DFT results

Compound	Symmetry	System	experiment	Theory	Remark	Highest Γ-point phonon frequency [1/cm]
BeZn4S5	No. 119	biaxial ε_∥ = +1.2%, (001) plane	-	DFT (PBEsol)	without LO-TO splitting	548
CuPt-ordered In2PAs	No. 160	-	-	PET-OMat-S (machine-learned potential)	without LO-TO splitting	288
rock-salt BaO	-	-	highest zone-centre phonon = 146 cm⁻¹ (infrared TO mode)	DFT (PBEsol)	without LO-TO splitting	78
RbMg4Sb3	No. 123	-	-	PET-OMat-S (machine-learned potential)	without LO-TO splitting	263
MoAs2	C2/m	+4.5% uniaxial strain along [001], other dimensions held	-	r2SCAN meta-GGA	without LO-TO splitting	284
TiAuZnAl	No. 47	-	-	DFT-LDA	without LO-TO splitting	357
LiTiRhPb	No. 216	+1% uniaxial deformation along [001], cell otherwise fixed	-	r2SCAN meta-GGA	without LO-TO splitting	375
BaSrAuSb	No. 216	-	-	r2SCAN meta-GGA	without LO-TO splitting	104
In3Al2Sb2As3	No. 160	+2% [1-100] uniaxial strain	-	PET-MAD-S 1.6 (machine-learned potential)	without LO-TO splitting	354
Ba3Ga3Ge2SbO14	No. 150	-	-	DFT (PBEsol)	without LO-TO splitting	795
MgCd3O4	No. 215	-	-	DFT (PBEsol)	without LO-TO splitting	490
Na2AcYS4	No. 10	under 4.5 GPa pressure	-	HSE06 hybrid DFT	without LO-TO splitting	296
PdCu2Ag	P4/mmm	-	-	r2SCAN meta-GGA	without LO-TO splitting	218
SrAg2PbS4	I-42m	+1.5% uniaxial strain along [100], other dimensions held	-	r2SCAN meta-GGA	without LO-TO splitting	288
GaAsS4	No. 82	under 1.5 GPa pressure	-	DFT (PBEsol)	without LO-TO splitting	402
MnCoNiMg	No. 216	-	-	DFT (PBEsol)	without LO-TO splitting	357